Simulation summary

HSE06 predicts that CaGeSe2 (Fd-3m) has a calculated smallest direct gap of 2.450 eV and a median energy of optical transitions of 4.579 eV. AM05 gives Rb4WO5 (#79) (at the lattice parameters of Cs4WO5) a calculated smallest direct gap of 2.205 eV. r²SCANh gives Ba2TlSbO6 (Fm-3m) (-3% biaxial strain in the (001) plane) a calculated smallest direct gap of 1.393 eV. rev-vdW-DF2 predicts that SeOCl2 (#29) has a calculated smallest direct gap of 2.896 eV. r²SCAN0 predicts that ScHOSe (#36) has a calculated smallest direct gap of 4.472 eV. HSE06 gives InGeP (#156) (+1.5% equibiaxial strain in (0001), other strain components zero) a calculated smallest direct gap of 0.544 eV, a strain-induced change in total energy of 5.732 meV/atom and a mean in-plane stress σ∥ (positive = tensile) of 2.324 GPa. GW (G0W0@PBEsol) gives GaAl4BP6 (#8) a calculated smallest direct gap of 1.849 eV. HSE06+D3(BJ) gives CH7N7O4 (#7) (under an applied pressure of 2 GPa) a calculated smallest direct gap of 3.731 eV. SCAN gives RbMgBiCl6 (#149) a calculated smallest direct gap of 4.402 eV. PBEsol predicts that LiGaS2 (I-42d) has a calculated smallest direct gap of 3.027 eV. In the lab, LiGaS2 (Pna21) shows an optical gap of 4.02 eV (at 80 K, from a Tauc plot of absorption, on a single crystal). SCAN predicts that BaSrTe2 (#123) has a calculated smallest direct gap of 2.031 eV. HSE06 gives Cd4STe3 (#215) (at the lattice parameters of Hg4STe3) a calculated smallest direct gap of 1.369 eV and a hole effective mass mh* harmonically averaged over directions of 0.245 m_0. HSE06 gives RaPtCl6 (R-3m) (+0.75% biaxial strain in the (0001) plane) a calculated smallest direct gap of 3.059 eV, a median energy of optical transitions of 8.916 eV, a strain-induced change in total energy of -0.031 meV/atom and a mean in-plane stress σ∥ (positive = tensile) of 0.118 GPa. MS1 gives Na2BaSrB2O6 (#8) ((100) in-plane biaxial strain of +2%) a calculated smallest direct gap of 4.240 eV. MS0 gives BiCl5 (#194) a calculated smallest direct gap of 1.033 eV. HSE06 predicts that SrCaSnP2 (Cmc21) (on the lattice of SrCaZnP2) has a calculated smallest direct gap of 0.657 eV. HSE06 gives Na2CdBr4 (#65) a calculated smallest direct gap of 4.392 eV and a median energy of optical transitions of 9.495 eV. r²SCAN+D3(BJ) gives In7GaTe3Se5 (#156) (under an applied pressure of 3 GPa) a calculated smallest direct gap of 0.483 eV. PBEsol gives Pb3SiO5 (#140) a calculated smallest direct gap of 1.800 eV. HSE06 gives Mg4Nb2O9 (#150) (P321 ordering, 50% unlike pairs) a calculated smallest direct gap of 1.630 eV and an energy relative to the P-3c1 ordering of 149.6 meV/atom. HSE06 gives Ba3Ga3Si2SbO14 (#150) a calculated smallest direct gap of 5.468 eV. HISS gives C4H6N4O3S2 (#2) (under an applied pressure of 2 GPa) a calculated smallest direct gap of 4.930 eV. r2SCAN predicts that InGaAl8As4P6 (#6) ((001) in-plane biaxial strain of -0.75%) has a calculated smallest direct gap of 1.651 eV. HSE06+D3 gives C6HCl2N3O6 (#5) (under an applied pressure of 1.5 GPa) a calculated smallest direct gap of 3.847 eV. evGW0@r²SCAN predicts that SiC (P3m1) (-1% biaxial strain in the (11-20) plane) has a calculated smallest direct gap of 4.035 eV. Experiment gives unstrained SiC (3C, F-43m) a smallest direct gap of 6.0 eV (298 K). HSE06+D3(BJ) predicts that AlSe (#186) has a calculated smallest direct gap of 2.979 eV. r2SCAN predicts that InAlTe2 (#8) has a calculated smallest direct gap of 0.853 eV. SCAN predicts that PbS2 (P63mc) has a calculated smallest direct gap of 0.499 eV. HSE06 gives Ga5InN6 (#25) a calculated smallest direct gap of 2.251 eV. EV93 gives chalcopyrite ZnGeAs2 (under an applied pressure of 2 GPa) a calculated smallest direct gap of 0.787 eV. In the lab, ZnGeAs2 (I-42d) at ambient pressure shows a band gap of 1.15 eV. HSE06 gives CsRbH2Cl4 (#97) (under an applied pressure of 1 GPa) a calculated smallest direct gap of 6.817 eV. HSE06 predicts that Sn3HfS3Se5 (#156) ((0001) in-plane biaxial strain of +2%) has a calculated smallest direct gap of 1.761 eV and a median energy of optical transitions of 5.182 eV.